| compound | space group | system | lab value | theory | remark | calculated VBM–CBM gap [eV] |
|---|---|---|---|---|---|---|
| AgCuF3 | Pnma | - | - | r2SCAN | doubtful: it relaxed to a cell whose proportions differ from the given one's by over 8% | 0.63 |
| ordered AgTe0.5S1.5(010) surface | #9 | t_film = 11.4 Å | - | PBEsol+D3 | - | 1.45 |
| ordered GaAs0.8Sb0.2 | #119 | - | - | HISS | - | 1.24 |
| digallium pentatelluride (Ga2Te5) | #12 | freestanding sheet, 1L nanosheet | Ga2Te5 (I4/m): smallest direct gap = 1.36 eV (film, optical absorption corrected for scattering) | HSE06+D3 | - | 1.53 |